First-principles data

Q: What does PBEsol give for Sc$_{3}$Au$_{2}$Zn in P4/mmm (remark: without LO-TO splitting)?
A: The highest phonon wavenumber at q = 0 (without LO–TO splitting) is 235 cm-1.

Q: What does BLYP give for BaAuSi in P6$_{3}$/mmc (remark: without LO-TO splitting)?
A: The highest phonon wavenumber at q = 0 (without LO–TO splitting) is 213 cm-1.

Q: What does HSE06 give for Bi$_{4}$O$_{4}$TeS in Cmmm?
A: The average nearest-neighbor distance around S (CN = 22) is 3.647 angstrom.

Q: What does PBEsol give for HgGe$_{2}$ZnTe$_{4}$ in C2/m?
A: The lowest ω$_{opt}$(Γ) (< 0 if imaginary) is 51.04 cm-1.

Q: What does PBEsol give for Ag$_{2}$O$_{3}$ in Fdd2 (ε$_{biax}$ = -2% in the (100) plane)?
A: The cell volume per atom is 12.1 Å^3/atom.
In experiments on unstrained Ag2O3 (Fdd2), the volume is 12.36 Å³/atom (diffraction).

Task: estimate the r²SCAN+SOC result for Rh$_{3}$Sn in I4/mmm (ε$_{biax}$ = -2% in the (100) plane).
Answer: density of electronic states g(E) within roughly 0.2 eV on either side of the Fermi level 1.266 states/eV per atom and Fermi velocity averaged over the Fermi surface 2.009 10⁵ m/s

Q: What does HSE06 give for Ag2CdZrS4 in I-42m (-1% biaxial strain in the (100) plane) (remark: without LO-TO splitting)?
A: The highest phonon wavenumber at q = 0 (without LO–TO splitting) is 367 cm-1.

Q: What does BEEF-vdW give for Fe2P-type Pt2Ge in P-62m?
A: The cell volume per atom is 16.1 Å^3/atom.

Task: estimate the r2SCAN result for Ca$_{2}$Zn$_{2}$SeTe$_{3}$ in Cm.
Answer: Ca-site bond length averaged over the 4 nearest neighbours 3.074 angstrom

Q: What does SCAN+rVV10 give for TaSi$_{2}$ in Fddd?
A: The cell volume per atom is 14.3 Å^3/atom.
Experimentally, TaSi2 (P6422) has a volume of 14.47 Å³/atom (diffraction).

Q: What does TM give for FeGa in P6/mmm?
A: The enthalpy of formation is -0.17 eV atom⁻¹.

Task: estimate the r2SCAN result for Rb$_{3}$K$_{3}$OS$_{2}$ in Fmm2.
Answer: conduction-band effective mass 0.38 m0

Task: estimate the HSE06 result for rock-salt ScS in Fm-3m (+2.4% uniaxial strain along [110]).
Answer: lowest ω$_{opt}$(Γ) (< 0 if imaginary) 317.2 cm-1

Task: estimate the PBEsol result for L21 TiCo$_{2}$Al (under uniaxial strain of -1% in the [110] direction).
Answer: computed band gap E$_{g}$ 0.00 eV

Q: What does MS-PBEl give for NbO2 in C2/m?
A: The computed band gap E$_{g}$ is 0.00 eV.
In experiments on NbO2 (I41/a), the band gap is 0.88 eV.

Q: What does sX-LDA give for BaCu$_{3}$O$_{4}$ in Cmmm (under uniaxial strain of +4.5% in the [001] direction) (remark: doubtful)?
A: The largest single-site spin moment (m$_{max}$) is 0.777 Bohr magnetons.

Q: What does rVV10 give for Ca$_{2}$VI$_{6}$ in P$\bar{3}$1m?
A: The C$_{44}$ is 5.33 GPa, the frequency of the highest optical mode at Γ in the computed cell is 204.7 cm-1, the largest single-site spin moment (m$_{max}$) is 2.745 Bohr magnetons and the ν (Hill average) is 0.292.

Task: estimate the LDA result for Cd2Si2P3As in C2.
Answer: orientationally averaged effective hole mass (harmonic average) 0.221 m0

Task: estimate the r2SCAN result for Al$_{3}$N$_{2}$As in I$\bar{4}$m2 (lattice parameters set to Ga$_{3}$N$_{2}$As values).
Answer: density of electronic states g(E) within roughly 0.2 eV on either side of the Fermi level 0.066 states/eV per atom

Q: What does OFR2 give for MoSi4C5 in P3m1?
A: The cell volume per atom is 10.9 Å^3/atom.

Q: What does rMS-RPBEl give for IrInO$_{4}$ in I4$_{1}$md (lattice parameters set to IrAlO$_{4}$ values)?
A: The computed band gap E$_{g}$ is 0.00 eV.

Task: estimate the rVV10 result for HfAuCl6 in P-1.
Answer: lowest ω$_{opt}$(Γ) (< 0 if imaginary) 56.82 cm-1

Task: estimate the r2SCAN result for MgHg3Te4 in R3m.
Answer: cell volume per atom 35.1 Å^3/atom

Task: estimate the r2SCAN result for MgZn$_{4}$SeS$_{2}$Te$_{2}$ in Cm.
Answer: cell volume per atom 24.3 Å^3/atom